Computed values

Calculations on MgCs2GeSe4 (space group P4_2/nnm, tetragonal) with HSE06+D3 yield a volume of 29.3 Å³ per atom. With r2SCAN meta-GGA, we obtain for W5Nb4Ta12NaSe2 (space group P4/mmm, tetragonal) a volume of 17.7 Å³ per atom. With r2SCAN meta-GGA, we obtain for Ga2Nd2SrO7 (space group Cmcm, orthorhombic) a bulk modulus of 166 GPa. With r2SCAN meta-GGA, we obtain for RhSc3O6 (0001) (space group R-3, rhombohedral) a surface energy of 1.57 J/m². With r2SCAN meta-GGA, we obtain for LaScGeTe (space group P42/mmc) a bulk modulus of 57 GPa. With HSE06 hybrid DFT, we obtain for CuBe4Te3SeI (space group P1) an energy of formation of -0.49 eV per atom. Calculations on SnZn7Cu16Si8Te16S16 (space group P2, monoclinic) with r2SCANh yield a theoretical band gap of 1.56 eV. Calculations on WTa7Si16 (space group P222, orthorhombic) with r2SCAN meta-GGA yield an energy of formation of -0.39 eV per atom. With GGA-PBEsol, we obtain for Zn2Co21C6 (space group Fm-3m, cubic) (remark: the magnetic order is undecided) a net moment of 0.54 μB per atom. Calculations on CaLiPO4 (101) (space group I-4, tetragonal) with r2SCAN meta-GGA (remark: perhaps lowered by a distortion) yield a surface energy of 0.96 J/m². Calculations on K3SrY2Sc6Ni6Bi7Se3 (space group R3m) with r2SCAN meta-GGA yield a theoretical band gap of 0.00 eV. Calculations on Te7O6F30 (001) (space group P-1, triclinic) with r2SCAN+rVV10 yield a surface energy of 0.14 J/m². With r2SCAN meta-GGA, we obtain for Li5Ag4CuSc6In4O20 (space group C2/m) a density of 5.39 g/cm³, an energy above competing phases of 68 meV/atom and a cohesive energy of 5.17 eV/atom. Calculations on zvyagintsevite (PbPd3) with GGA-PBEsol yield a bulk modulus of 160 GPa. Calculations on the (230) surface of HgCd3Te2Se2 (space group Pmn21) with r2SCAN+rVV10 yield a surface energy of 0.32 J/m². With r2SCAN+rVV10, we obtain for RuSbI (space group P213) an energy of formation of -0.08 eV per atom. Calculations on Al12SrSb6Se10 (space group I-43m, cubic) with G0W0 from r2SCAN yield a theoretical band gap by G0W0 of 2.74 eV. With r2SCANh, we obtain for IrSn14Ti4SbO40 (space group P-1, triclinic) a density of 6.71 g/cm³. Calculations on ZnRh2Ge (211) (space group Fm-3m, cubic) with r2SCAN meta-GGA yield a work function of 4.50 eV. With r2SCAN meta-GGA, we obtain for Mo12C (space group P4/nmm, tetragonal) a net moment of 0.00 μB per atom. Calculations on La2O3 (space group P2_1/m, monoclinic) with r2SCAN meta-GGA yield a density of 5.47 g/cm³, an energy above competing phases of 94 meV/atom and a cohesive energy of 6.87 eV/atom. Measurements on La2O3 (P-3m1) find a density of 6.51 g/cm³ (theoretical full density) and a cohesive energy of 6.98 eV per atom (atomization enthalpy at 298 K, from measured heats, thermochemical cycle). With optB86b-vdW, we obtain for Li4Cs2O3 (space group I4/mmm, tetragonal) a volume of 14.5 Å³ per atom. With an optimally tuned hybrid with spin-orbit coupling, we obtain for Ga8Sb3Se8 (space group P-3) a theoretical band gap of 1.09 eV. With r2SCAN+rVV10, we obtain for FrGeCl3 (space group Pm-3m, cubic) an energy of formation of -1.55 eV per atom. With r2SCAN+D4, we obtain for GeBi4Br2 (space group R-3m) a density of 7.86 g/cm³ and an energy above competing phases of 187 meV/atom. With G0W0 from r2SCAN, we obtain for AlP (space group P4/nmm, tetragonal) a theoretical band gap by G0W0 of 1.64 eV. In experiments on AlP (phase not stated), the band gap is 2.45 eV (approximate). With r2SCAN meta-GGA, we obtain for the (001) surface of Th2PaP4 (space group I-42d) a surface energy of 1.21 J/m². With r2SCAN meta-GGA, we obtain for BiBO3 (space group P2_1/c, monoclinic) (remark: with most of the surface rearranged) a mean surface energy of the equilibrium shape of 0.33 J/m², a share of the equilibrium shape on its main form of face of 49 %, a flatness of the equilibrium shape of 1.76, an elongation of the equilibrium shape of 1.24 and a formation energy of a 5 nm particle of -1.895 eV per atom. Calculations on PbP2N4 (space group Pna2_1, orthorhombic) with r2SCAN+rVV10 yield a density of 5.89 g/cm³, an energy above competing phases of -161 meV/atom and a cohesive energy of 4.72 eV/atom. Calculations on Ta9S (space group P4/mmm, tetragonal) with r2SCAN+rVV10 yield a volume of 17.6 Å³ per atom. With r2SCAN+rVV10, we obtain for Nb2Se3 (space group P-62c, hexagonal) an energy of formation of -1.01 eV per atom. Calculations on VFeO4-I with r2SCAN+U+rVV10 yield a bulk modulus of 92 GPa. In the lab, it shows a bulk modulus of 80 GPa (give or take 4, by x-ray diffraction under pressure, on a single crystal).